Crystal	Symmetry	System	Method	Remark	Mean atomic volume [Å³ per atom]	lab value
LiLa2RuO6	P21/c	-	SevenNet-l3i5 (machine-learned potential)	-	12.7	volume = 12.20 Å³/atom (diffraction)
orthorhombic Fe2Ni4PdPt	No. 25	-	EAM (force field)	-	11.9	-
tetragonal FeHfPd6	No. 123	(001) in-plane biaxial strain of -2.4%	r2SCAN+rVV10	-	14.6	-
trigonal Sb4SiTe7	No. 164	-	optB88-vdW	-	33.0	-
tetragonal ordered Cd0.6Zn0.4S	No. 119	-	MACE-MPA-0 (machine-learned potential)	-	23.7	-
cubic Cu7Pb	No. 225	-	r2SCAN-L	-	13.6	-
rhombohedral K4P2Pd	No. 166	-	r2SCAN meta-GGA	-	33.9	-
CsNa2TaTeSe3	Cm	-	SevenNet-0+D3(BJ) (machine-learned potential)	doubtful: it relaxed to a cell whose proportions differ from the given one's by over 8%	31.1	-
tetragonal Au2Ge2Np	No. 139	-	DFT-LDA	not the ground state	18.8	-
monoclinic Al4Mg3Pt2	No. 12	-	DFT (PBEsol)	-	16.9	-
trigonal HfSe4Te2W2	No. 156	-	rVV10	-	24.2	-
VSn3Se5Te3	P3m1	-	rVV10	-	27.8	-
trigonal AsIn6P4Sb	No. 156	(0001) in-plane biaxial strain of -3%	GFN1-xTB (tight binding)	-	26.9	-
orthorhombic Nb2ScSi2Ti	No. 46	-	SevenNet-0 (machine-learned potential)	doubtful: it relaxed to a cell whose proportions differ from the given one's by over 8%	17.5	-
cubic nickel germanide (NiGe)	No. 216	-	r2SCAN meta-GGA	-	18.2	NiGe (Pnma): volume = 13.40 Å³/atom (diffraction)
cubic tristrontium tungstate (Sr3WO6)	No. 225	3 GPa	DFT (PBEsol)	-	14.9	-
Hf4MgGaN2	P-6m2	-	PET-OMat-S (machine-learned potential)	-	16.5	-
orthorhombic AlCa2Sn3Zn4	No. 21	-	HSE06 hybrid DFT	-	22.5	-
Hf4WN4	I4/m	+2.4% biaxial strain in the (100) plane	r2SCAN meta-GGA	-	12.6	-
monoclinic AsCdP	No. 5	1 GPa	PET-OMAD-S (machine-learned potential)	-	20.1	-
TiCo2Ge	P4/mmm	-	r2SCAN meta-GGA	-	12.3	-
orthorhombic yttrium(III) chloride (YCl3)	No. 59	-	rev-vdW-DF2	-	26.8	YCl3 (C2/m): volume = 31.05 Å³/atom (diffraction)
tetragonal AuCoCuNi2	No. 99	(001) in-plane biaxial strain of -0.8%	HSE06 hybrid DFT	doubtful: the cell isn't fully relaxed	13.2	-
tetragonal ordered In2CS0.5Se0.5	No. 82	-	HSE06 hybrid DFT	-	21.3	-